LaIrGe (P4/nmm, no. 129)
functional: r²SCAN
lattice constant a: 4.199 Å
lattice constant c: 7.580 Å
density: 10.03 g/cm³
mean distance to the nearest neighbour: 2.732 Å
mean distance from Ir to its 4 nearest neighbours: 2.546 Å

Mg3Zn5S7Se (P3m1)
functional: r²SCAN
lattice constant a: 3.905 Å
lattice constant c: 25.57 Å
density: 3.458 g/cm³
mean distance to the nearest neighbour: 2.368 Å

Nb5Ga (P2/m, no. 10), ε_[100] = +0.75%, uniaxial
functional: r²SCAN
lattice constant a: 4.506 Å
lattice constant b: 3.432 Å
lattice constant c: 7.160 Å
density: 8.441 g/cm³
mean distance to the nearest neighbour: 2.804 Å
shortest distance from Nb to its first shell of neighbours: 2.774 Å

GeSbSe3 (R-3)
functional: rVV10
lattice constant a: 6.928 Å
lattice constant c: 19.97 Å
density: 5.177 g/cm³
mean distance to the nearest neighbour: 2.541 Å

Pd4Zn3Al (I4/mmm, no. 139)
functional: r²SCAN
lattice constant a: 4.391 Å
lattice constant c: 11.61 Å
density: 9.628 g/cm³
mean distance to the nearest neighbour: 2.626 Å

anosovite-type tantalum(V) nitride, under biaxial strain of +1.5% in the (010) plane
functional: r²SCAN
lattice constant a: 3.930 Å
lattice constant b: 10.14 Å
lattice constant c: 10.45 Å
density: 9.777 g/cm³
mean distance to the nearest neighbour: 2.001 Å
shortest distance from N to its first shell of neighbours: 1.943 Å
expt.: Ta3N5 (Cmcm): a = 3.886, b = 10.212, c = 10.262 Å (diffraction, on the paper's own axes); unstrained Ta3N5 (Cmcm): density 9.85 g/cm³

IrPdCuGa (F-43m, no. 216)
functional: r²SCAN
lattice constant a: 5.994 Å
density: 13.32 g/cm³
mean distance to the nearest neighbour: 2.595 Å
shortest distance from Cu to its first shell of neighbours: 2.595 Å
longest distance from Cu to its first shell of neighbours: 2.595 Å

NaH3N3C3O3Cl (R3m, no. 160), under biaxial strain of -2.25% in the (0001) plane
functional: r²SCAN
lattice constant a: 7.879 Å
lattice constant c: 10.31 Å
density: 1.686 g/cm³
mean distance to the nearest neighbour: 1.275 Å
shortest distance from N to its first shell of neighbours: 1.029 Å
longest distance from N to its first shell of neighbours: 1.029 Å

Hg2SSe (P-4m2, no. 115)
functional: r²SCAN
lattice constant a: 4.279 Å
lattice constant c: 6.064 Å
density: 7.661 g/cm³
mean distance to the nearest neighbour: 2.601 Å
mean distance from Hg to its 4 nearest neighbours: 2.623 Å

B4PAsSb2 (R3m, no. 160)
functional: r²SCAN
lattice constant a: 3.512 Å
lattice constant c: 34.50 Å
density: 5.307 g/cm³
mean distance to the nearest neighbour: 2.078 Å

TeSe2 (C2), -0.75% biaxial strain in the (010) plane
functional: r2SCAN+D3(BJ)
remark: doubtful: two programs disagree under rev-vdW-DF2
lattice constant a: 7.579 Å
lattice constant b: 4.291 Å
lattice constant c: 5.291 Å
mean distance to the nearest neighbour: 2.483 Å
shortest distance from Se to its first shell of neighbours: 2.425 Å
longest distance from Se to its first shell of neighbours: 2.599 Å

indium phosphide (I4/m, no. 87), at p = 2 GPa
functional: PBEsol
lattice constant a: 10.11 Å
lattice constant c: 3.198 Å
density: 5.923 g/cm³
mean distance to the nearest neighbour: 2.544 Å
shortest distance from In to its first shell of neighbours: 2.844 Å
longest distance from In to its first shell of neighbours: 3.198 Å
expt.: InP (F-43m) at ambient pressure: density 4.79 g/cm³ (300 K)

Zr3Co4Ge4 (Immm, no. 71), under biaxial strain of -0.8% in the (001) plane
functional: r²SCAN
lattice constant a: 3.798 Å
lattice constant b: 6.534 Å
lattice constant c: 12.95 Å
density: 8.265 g/cm³
mean distance to the nearest neighbour: 2.473 Å
shortest distance from Ge to its first shell of neighbours: 2.359 Å

Ga3AlP4 (Pm)
functional: HSE06
lattice constant a: 6.348 Å
lattice constant b: 3.858 Å
lattice constant c: 6.678 Å
density: 3.656 g/cm³
mean distance to the nearest neighbour: 2.365 Å
β of the conventional cell: 90.02 °

FrRbK2OI2 (I4mm, no. 107)
functional: r²SCAN
lattice constant a: 5.464 Å
lattice constant c: 18.69 Å
density: 3.909 g/cm³
mean distance to the nearest neighbour: 3.008 Å

CaZn2N2 (P-3m1, no. 164)
functional: r²SCAN
lattice constant a: 3.448 Å
lattice constant c: 5.990 Å
density: 5.355 g/cm³
mean distance to the nearest neighbour: 2.170 Å
expt.: a = 3.464, c = 6.01 Å (powder X-ray diffraction)